Computed values

formula, space group, system, theory, remark, result, measured
ordered Cd0.5Hg0.5S, "P3m1, trigonal", -, WC, -, computed widest gap near the Fermi level 0.317 eV; computed gap between filled and empty levels 0.317 eV, -
MnNiF4, Cmmm, "neutral F interstitial, 24-atom cell", DFT (PBEsol), -, computed widest gap near the Fermi level 0.424 eV; computed gap between filled and empty levels 0.000 eV, -
Sc2AlN3, "P-3m1, trigonal", -, HSE06 hybrid DFT, -, computed widest gap near the Fermi level 1.440 eV; computed gap between filled and empty levels 1.440 eV, -
ordered AlAs0.5Sb0.5, "P1, triclinic", -, RPBE+D3, -, computed widest gap near the Fermi level 0.622 eV; computed gap between filled and empty levels 0.622 eV, -
ordered In0.5Ga0.25Al0.25N, "I-4, tetragonal", "neutral interstitial oxygen atom (O(i)), 32-atom supercell", DFT (PBEsol), -, computed widest gap near the Fermi level 0.620 eV; computed gap between filled and empty levels 0.620 eV, -
CsHClF, "Ima2, orthorhombic", "sulfur-for-chlorine substitution (SCl), sublattice concentration 1/8", HSE06@PBE, -, computed widest gap near the Fermi level 2.881 eV; computed gap between filled and empty levels 2.127 eV; net spin moment of the cell 1 μB; largest spin moment on one atom 0.425 μB, -
HfSn3O8, C222, -, B3LYP, -, computed widest gap near the Fermi level 4.471 eV; computed gap between filled and empty levels 4.471 eV, -
ordered Ga0.5Al0.5N, "P3m1, trigonal", at a (0001) biaxial strain of +1.6%, HSEsol, -, computed widest gap near the Fermi level 3.978 eV; computed gap between filled and empty levels 3.978 eV, -
InTeI, -, "Sb substituting for Te in a sheet, 25% Sb", DFT (PBE), -, computed widest gap near the Fermi level 1.429 eV; computed gap between filled and empty levels 0.000 eV, -
Pb2FeNbO6, "Pmm2, orthorhombic", -, r2SCAN meta-GGA, not the ground state; doubtful: it relaxed to a cell whose proportions differ from the given one's by over 8%, computed widest gap near the Fermi level 0.745 eV; computed gap between filled and empty levels 0.745 eV, "PbFe0.5Nb0.5O3 (perovskite, Cm): band gap 2.67 eV (ceramic)"
ordered Hf0.75Zr0.25O2, "I-42m, tetragonal", -, DFT-LDA, -, computed widest gap near the Fermi level 4.299 eV; computed gap between filled and empty levels 4.299 eV, -
B4 MgO, -, "neutral oxygen vacancy (VO), 36-atom supercell", DFT (PBEsol), -, computed widest gap near the Fermi level 2.012 eV; computed gap between filled and empty levels 2.012 eV, "undoped MgO (NaCl type, Fm-3m): band gap 8.0 eV"